Calculated properties

formula; symmetry; system; method; remark; result; measured
orthorhombic ordered Sn0.5Si0.5O2; Cmmm; (010) face, t_film = 6.4 Å; HSE06@PBE; -; E_vac − E_VBM 8.86 eV; -
CsRb3Na2O6; Pmm2; -; DFT-PBEsol; -; electron effective mass 1.56 m_0; -
monoclinic ReW2MoTe8; Pm; -; DFT (LDA); doubtful: it includes the strain energy of another functional's geometry; excess enthalpy over a mechanical mixture of Pm W3MoTe8 and Pm Re3MoTe8 -0.638 meV atom⁻¹; -
CuPt-ordered Ga2AsSb; R3m; neutral As vacancy, 28-atom cell; PBE+D3; -; average DOS within approximately ±0.4 eV of the Fermi level 0.234 states/eV per atom; -
monoclinic InGaAlAs3; Cm; (010) face, t_film = 4.2 Å; PBE+D3; doubtful: it includes the strain energy of another functional's geometry; surface energy 0.64 J/m²; -
MgPbZr2S6; Pm; Ta substituting for Zr, 1 in 6; DFT (r2SCAN); doubtful; energy of substitution 2.38 eV; -
monoclinic Cd5HgS3Te3; Pm; -; DFT-PBE; -; mean separation ⟨d⟩ between tellurium and its 4 closest neighbors 2.842 Å; -
monoclinic Y2ScNbO7; Cm; -; MACE-MPA-0 (machine-learned potential); -; bulk elastic modulus 102 GPa; -
trigonal Cs3SrPb2Cl9; P-3m1; -; PET-OMAD-S (machine-learned potential); -; highest phonon frequency at q = 0 for the cell used in the calculation 264.0 cm⁻¹; -
C14 HfAl2; P63/mmc; (10-10) face, t_film = 9.0 Å; DFT-PBEsol; -; surface energy 1.86 J/m²; -
tetragonal Fe2ZrSi2; I4/mmm; (100) face, t_film = 3.8 Å; DFT-PBE; doubtful: it includes the strain energy of another functional's geometry; surface energy 2.42 J/m²; -
hexagonal GaS; -; isolated sheet, 4-layer slab; PBE+D3(BJ); -; E_vac − E_VBM 5.70 eV; GaS (P63/mmc): ionisation energy 6.5 eV (ultraviolet photoemission in ultrahigh vacuum)